| crystal | symmetry | system | functional | remark | theoretical band gap [eV] | measured |
|---|---|---|---|---|---|---|
| MoSeTe | P3m1 | P3m1 order with 7% unlike pairs | PBE+D2 | - | 0.44 | - |
| diamond-cubic germanium | - | - | SCAN | doubtful: the gap is so narrow that the bands may be crossed or inverted | 0.06 | - |
| SnSiSSe3 | - | 2D sheet, -1.2% biaxial strain in its plane | LDA | - | 0.00 | - |
| CdB2I8 | P-3m1 | - | HSE06@PBE | - | 1.31 | - |
| rocksalt cesium bromide | Fm-3m | at 3 GPa | PBE0 | - | 6.60 | CsBr (Pm-3m) at ambient pressure: band gap 7.5 eV (mean value) |
| layered α-lithium aluminum oxide | - | +2.4% biaxial strain in the (0001) plane | HSE06 | - | 7.61 | - |
| GeSnS4 | - | sheet | PBE | - | 1.01 | - |
| LaRu4P12 | Im-3 | - | rev-vdW-DF2 | - | 0.00 | band gap 0 eV (a metal, no gap) |
| Ga2S2Te | I41md | - | LDA | - | 1.79 | - |
| GaScN2 | P3m1 | - | HSE06 | - | 3.28 | - |
| MgZn3O4 | P3m1 | -2.4% biaxial strain in the (0001) plane | RPBE | - | 1.42 | Mg0.25Zn0.75O (alloy, wurtzite, P63mc): band gap 3.8 eV (film, 300 K, optical absorption) |
| phosgenite-type Pb2CO3Br2 | - | at 7.5 GPa | HSE06@PBE | - | 3.63 | - |
| Cd3SeTe2 | P3m1 | - | PBE | - | 0.25 | - |
| In2AlAs2Sb | P3m1 | at 4 GPa | PBE0 | - | 0.98 | - |
| cubic cesium antimonide | - | +2.4% uniaxial strain along [110] | PBE | - | 0.85 | unstrained Cs3Sb (DO3, Fm-3m): band gap 1.6 eV |
| In2GaAs3 | P3m1 | P3m1 order with 33% unlike pairs | PBE | - | 0.00 | - |